compound	space group	system	functional	remark	V/N [A^3/atom]	measured
MnCo2Pt intermetallic	P4/mmm	-	HSE06 hybrid DFT	-	13.7	-
KNa3S4O10	Pm	-	MACE-MPA-0 (machine-learned potential)	doubtful: it relaxed to a cell whose proportions differ from the given one's by over 8%	16.7	-
ordered Ge0.25Si0.75	P3m1	ε_biax = -1.2% in the (0001) plane	GFN1-xTB (tight binding)	-	22.2	-
full-Heusler MnNi2Sb	-	-	r2SCAN meta-GGA	-	13.7	volume 13.50 Å³/atom (diffraction)
hafnium vanadium carbide (HfV2C3)	P-3m1	-	AM05	-	9.8	-
Cd4MgS4Te	I-4m2	-	PET-MAD-S 1.6 (machine-learned potential)	-	26.5	-
calcium zinc selenide (CaZnSe2)	R-3m	-	DFT-LDA	-	21.0	-
TeSe3	R-3c	-	optB88-vdW	-	25.9	-